Calculated properties

At the SevenNet-l3i5 (machine-learned potential) level, LaYSc2O6(010) surface (space group #8) (5.2 Å thick layer) shows a surface energy of 1.13 J/m2.
According to r2SCAN, a neutral Si-on-C antisite (Si_C) in ordered Sn0.25Si0.75C (space group #215) (64-atom cell, μi = μi(pure element)) has a formation energy of 3.31 eV.
According to PBE, a neutral N vacancy (site 2 of 12) in In4YGaAl6N12 (space group P1) (24-atom cell, from the pure elements) (remark: doubtful: it includes the strain energy of another functional's geometry) has a formation energy of 3.51 eV.
At the PW91 level, HfTaV4 (space group #166) shows a volume of 15.8 Å³/atom.
According to MACE-MPA-0 (machine-learned potential), a neutral Na vacancy (12-fold site) in Na2Be3S4 (space group P-6m2) (27-atom cell, from the pure elements) has a formation energy of 1.82 eV.
At the RPBE level, FeCoPt(100) surface (space group #44) (3.9 Å thick layer) shows a work function of 4.43 eV.
At the r2SCAN level, YIn2GaN4(010) surface (space group #8) (3.6 Å thick layer) shows an ionization potential of 4.28 eV.
At the PBEsol level, the (110) surface of CrB4 (space group Immm) (7.3 Å film) (remark: doubtful) shows a surface energy of 2.68 J/m2.
According to PBE+D3(BJ)+SOC, Al (space group Fm-3m) (remark: doubtful) has a density of states within about 0.4 eV of the Fermi level of 0.374 states/eV per atom.
According to PBEsol, Sn incorporated on the Ga sublattice (Sn_Ga) in ordered Sc0.5In0.25Ga0.25N (space group #166) (1 out of 4) has a calculated widest gap near the Fermi level of 1.746 eV and a calculated gap between filled and empty levels of 0.000 eV.
At the PBE level, NiPd(11-20) surface (space group #166) (4.0 Å thick layer) shows a calculated band gap of 0.00 eV.
At the PBE level, Sb incorporated on the Sn sublattice (Sb_Sn) in Nb6InSn (space group #200) (1 out of 4) (remark: doubtful: the average over energy may be far from the value at the Fermi level itself, and can even change the other way) shows a density of states within about 0.4 eV of the Fermi level of 1.173 states/eV per atom.
At the LAK level, zinc-blende gallium(III) antimonide(110) surface (space group #216) (10.8 Å thick layer) shows an ionization potential of 4.63 eV. When the (110) surface of GaSb (F-43m) is measured, the ionisation energy is 4.79 eV (single crystal, (110) face, 1x1 surface).
According to PBEsol, Zr2CN (space group P4/mmm) has a density of states within about 0.4 eV of the Fermi level of 0.249 states/eV per atom, a shear modulus (Hill average) of 184.2 GPa, a Young's modulus (Hill average) of 445.1 GPa, an energy of mixing from ZrN and ZrC in the Fm-3m structure of -45.50 meV/atom, a Poisson's ratio (Hill average) of 0.208 and a longitudinal speed of sound in a polycrystal of 8.414 km/s.
According to HSE03, the (10-10) surface of AgLiCl2 (space group R-3m) (8.6 Å film) has an ionization potential of 6.71 eV.
According to LDA, CoNiSi2(010) surface (space group #26) (11.7 Å thick layer) has a density of states within about 0.2 eV of the Fermi level of 0.511 states/eV per atom.
At the PBE level, Al incorporated on the Fe sublattice (Al_Fe) in VFeB2 (space group #38) (1 out of 7) shows a lattice constant a of 2.942 Å, a lattice constant b of 3.042 Å, a lattice constant c of 7.788 Å, a mean distance from the doped site to its 7 nearest neighbours of 2.273 Å and a change in volume per atom of 1.128 %.
At the PET-MAD-S 1.6 (machine-learned potential) level, LiSc2Ga2 (space group #127) (remark: without LO-TO splitting) shows a highest zone-center phonon of 390 cm-1.
At the PBE0@PBE level, rock-salt ZnO (space group Fm-3m) shows a calculated band gap of 3.19 eV. In the lab, ZnO (P63mc) shows a band gap of 3.2 eV (300 K).
At the PET-OMAD-S (machine-learned potential) level, Bi incorporated on the Te sublattice (Bi_Te) in Mg3Ag2Te4 (space group #215) (1 out of 16) shows a substitution energy of 1.97 eV.
At the PBEsol level, layered hexagonal scandium mononitride(11-20) surface (5.5 Å thick layer) shows an ionization potential of 3.21 eV.
According to HSE06@PBE, Mg2ZnCdW4O16 (space group C2) has a calculated band gap of 4.91 eV.
At the PBE level, Ga2AlAs3 (space group P3m1) shows a calculated smallest direct gap of 0.523 eV.
At the optB88-vdW level, AuTl2(101) surface (space group #140) (9.1 Å thick layer) shows a calculated band gap of 0.00 eV. When bulk AuTl2 (CuAl2 type (C16), metastable, I4/mcm) is measured, the band gap is 0 eV (a metal, no gap).
According to PBEsol, Sn incorporated on the Hf sublattice (Sn_Hf) (site 1 of 2) in ordered Hf0.5Zr0.5N (space group #129) (doped with 12.5% tin) has a density of states within about 0.4 eV of the Fermi level of 0.303 states/eV per atom.
At the HSE06 level, ordered HfGe1.5Si0.5N4 (space group #6) shows a calculated band gap of 3.08 eV.
At the LDA level, a (100) slab of CeO2 (cerium(IV) oxide) (space group #141) (4.2 Å thick layer) shows an ionization potential of 5.71 eV. When CeO2 (Fm-3m) is measured, the ionisation energy is 7.6 eV (film, (100) face, photoelectron spectroscopy).
According to HSE06@PBE, a (010) slab of LaTaO4 (lanthanum orthotantalate) (space group #13) (17.0 Å thick layer) has an electron affinity of 1.97 eV.
At the PBEsol level, cubic cadmium(II) selenide(110) surface (space group #216) (8.6 Å thick layer) shows an ionization potential of 5.72 eV. In the lab, CdSe (wurtzite, P63mc) shows an ionisation energy of 6.62 eV ((110) face, photothreshold).
According to PBEsol, TlBiCl4(010) surface (space group #65) (15.2 Å thick layer) has an electron affinity of 4.70 eV.
At the r2SCAN+D3(BJ) level, 2H-WSSe (space group P63mc) shows a volume of 19.2 Å³/atom.
At the PBE level, Zn substituting for Al (site 2 of 5) in WCrAl10 (space group P312) (1 in 30) shows a lattice constant a of 4.877 Å, a lattice constant c of 8.808 Å, a mean distance from the doped site to its 12 nearest neighbours of 2.791 Å and a change in volume per atom of -0.017 %.